Computed values

tetragonal scandium phosphate (ScPO<sub>4</sub>) (I-4), +0.8% (001) biaxial strain by PET-OMAD-S (machine-learned potential) => atomic volume 22 Å³ per atom; vs observed: unstrained ScPO4 (I41/amd): volume 10.50 Å³/atom (diffraction)
tetragonal Pb<sub>2</sub>NbTiO<sub>6</sub> (P4/mmm), +2.4% (110) biaxial strain by LDA => atomic volume 13 Å³ per atom
tetragonal Ga<sub>2</sub>PAs (P-4m2) by PBE => atomic volume 22 Å³ per atom
In2AlSb3 (I-4m2) by rev-vdW-DF2 => atomic volume 34 Å³ per atom
tetragonal Ca<sub>3</sub>ZrOsO<sub>7</sub> (I4mm) by SevenNet-0 (machine-learned potential) => atomic volume 14 Å³ per atom
gray selenium (Se), -2.4% (10-10) biaxial strain by vdW-DF-cx => atomic volume 24 Å³ per atom; vs observed: unstrained Se (P3121): volume 26.10 Å³/atom (diffraction)
hexagonal TaMoCo<sub>6</sub> (P-6m2), external pressure of 2.5 GPa by PBEsol => atomic volume 11 Å³ per atom
orthorhombic Cu<sub>6</sub>SnGa (Pmm2) by PET-MAD-S 1.6 (machine-learned potential) => atomic volume 13 Å³ per atom
cubic barium titanate, -0.8% (001) biaxial strain by LDA => atomic volume 12 Å³ per atom; vs observed: unstrained BaTiO3 (Pm-3m): volume 12.86 Å³/atom (diffraction)
orthorhombic Sr<sub>2</sub>ScNbO<sub>6</sub> (Amm2) by PBEsol => atomic volume 13 Å³ per atom
rhombohedral ScBi<sub>2</sub>SbTe<sub>6</sub> (R3m), -1.2% (0001) biaxial strain by PBE+D3(BJ) => atomic volume 31 Å³ per atom
hexagonal KHgSb (P6<sub>3</sub>/mmc) by SevenNet-l3i5+D3(BJ) (machine-learned potential) (remark: doubtful: it relaxed to a cell whose proportions differ from the given one's by over 8%) => atomic volume 32 Å³ per atom
rhombohedral RuPt (R-3m) by TPSS => atomic volume 14 Å³ per atom
monoclinic ScCu<sub>3</sub>In<sub>2</sub>O<sub>6</sub> (C2/m), ε_[100] = -1.5%, uniaxial by MACE-MPA-0 (machine-learned potential) => atomic volume 14 Å³ per atom
Pt3NiGeSi3 (Pm), at 2.5 GPa by PBEsol => atomic volume 14 Å³ per atom
WC-type hafnium nitride by PBEsol => atomic volume 12 Å³ per atom; vs observed: HfN (Fm-3m): volume 11.53 Å³/atom (diffraction)